First-principles data

According to DFT-PBE, tetragonal LiInO (P4/mmm) (under biaxial strain of +1.5% in the (001) plane) has a lowest q = 0 optical phonon frequency ν$_{opt}$ (minus sign if imaginary) of 58.07 1/cm.

According to DFT-PBEsol, tetragonal BBiO$_4$ (I$\bar{4}$) has a lowest q = 0 optical phonon frequency ν$_{opt}$ (minus sign if imaginary) of 160.4 1/cm, an average ε$_∞$ of 5.667 and a n$_∞$ (orientational average) of 2.381.

At the MEAM (force field) level, L12 Ni$_3$Pt (Pm$\bar{3}$m) (under an applied pressure of 6 GPa) shows a lowest q = 0 optical phonon frequency ν$_{opt}$ (minus sign if imaginary) of 168.6 1/cm.

At the DFT-PBEsol level, monoclinic ordered Sn$_{0.25}$Ge$_{0.5}$Si$_{0.25}$O$_2$ (P2/m) (under biaxial strain of +1% in the (001) plane, other dimensions fixed) shows a lowest q = 0 optical phonon frequency ν$_{opt}$ (minus sign if imaginary) of 140.9 1/cm, an average ε$_∞$ of 4.368 and a n$_∞$ (orientational average) of 2.090.

At the DFT-PBEsol level, monoclinic Al$_2$GaYN$_4$ (C2/m) (cell parameters taken from YScAl$_2$N$_4$) shows a lowest q = 0 optical phonon frequency ν$_{opt}$ (minus sign if imaginary) of 64.99 1/cm, an average ε$_∞$ of 7.907 and a n$_∞$ (orientational average) of 2.812.

According to PET-MAD-S 1.6 (machine-learned potential), a sheet of TeMoO6 (on the lattice of WMoO6) has a lowest q = 0 optical phonon frequency ν$_{opt}$ (minus sign if imaginary) of 74.39 1/cm.

At the DFT-PBE level, CaTiO2Te (P4/mmm) shows a lowest q = 0 optical phonon frequency ν$_{opt}$ (minus sign if imaginary) of -431.4 1/cm.

At the TPSS level, GaAlSb2 (P-4m2) (+3% uniaxial strain along [110]) shows a lowest q = 0 optical phonon frequency ν$_{opt}$ (minus sign if imaginary) of 65.33 1/cm.

According to PET-OMAD-S (machine-learned potential), cubic IrSi$_2$ (Fm$\bar{3}$m) (uniaxially strained by -1.2% along [001]) has a lowest q = 0 optical phonon frequency ν$_{opt}$ (minus sign if imaginary) of 262.1 1/cm.

At the DFT-PBE level, tetragonal BeSe (P4$_2$/mnm) shows a lowest q = 0 optical phonon frequency ν$_{opt}$ (minus sign if imaginary) of 44.01 1/cm, an average ε$_∞$ of 5.755, a n$_∞$ (orientational average) of 2.399 and a birefringence (n$_e$ − n$_o$) of -0.030. Experimentally, BeSe (F-43m) has an electronic permittivity of 6.1.

According to DFT (LDA), rhombohedral ordered In$_{0.5}$Al$_{0.5}$P$_{0.5}$As$_{0.5}$ (R3m) has a lowest q = 0 optical phonon frequency ν$_{opt}$ (minus sign if imaginary) of 66.69 1/cm.

According to WC, cubic perovskite SnCaO$_3$ (Pm$\bar{3}$m) has a lowest q = 0 optical phonon frequency ν$_{opt}$ (minus sign if imaginary) of -154.6 1/cm.